DFT results

| compound | space group | functional | average volume per atom [Å³ per atom] | expt. |
|---|---|---|---|---|
| LiNiO2 | Pmmn | r²SCAN+U | 8 | - |
| alpha-chromium tetrafluoride | P4_2/mnm, tetragonal | r²SCAN+rVV10 | 12 | CrF4 (C2/c): volume = 12.42 Å³/atom (diffraction) |